Computed values

Formula  Space group  Case  Functional  Remark  Result  expt.
CaLa2AgAl3Ge2  Amm2  -  PBEsol  -  bulk modulus B0 70 GPa  -
WMo3S8  P-6m2  -  r²SCAN+D3(BJ)  without LO-TO splitting  highest optical phonon frequency at Γ 476 cm-1  -
Al₃GaN₃Sb  Amm2  -  PET-OMat-S (machine-learned potential)  without LO-TO splitting  highest optical phonon frequency at Γ 575 cm-1  -
CuOSeY  P4/nmm  -  PBEsol  -  lowest optical-branch frequency at the BZ center (negative for an imaginary mode) 57.43 cm-1; relative permittivity εr (electronic contribution, averaged over directions) 8.357; static refractive index n(0) averaged over directions 2.891  -
La3Au3SbP2H3  R3  -  PET-OMAD-S (machine-learned potential)  -  mean atomic volume 18.3 A^3/atom  -
zinc-blende MgTe  -  applied [001]–[110] shear of +6.75%  mTASK  -  calculated minimum direct band gap 4.996 eV  unstrained MgTe (F-43m): band gap 3.67 eV (2 K)
O₄ScY  Cm  under 3 GPa pressure  HSE06  -  largest Y–ligand distance in the first coordination shell 2.358 Å; volume change -1.669 %  -
S₅SeSn₃  R3  -1.5% uniaxial deformation along [11-20]  DSH  -  calculated minimum direct band gap 2.489 eV  -